Simulation summary

Task: estimate the PET-OMAD-S (machine-learned potential) result for SiC (silicon carbide) (space group I-4m2).
Answer: volume 10.7 Å³ per atom
In the lab, SiC (24-layer polytype, R3m) shows a volume of 10.37 Å³/atom (diffraction).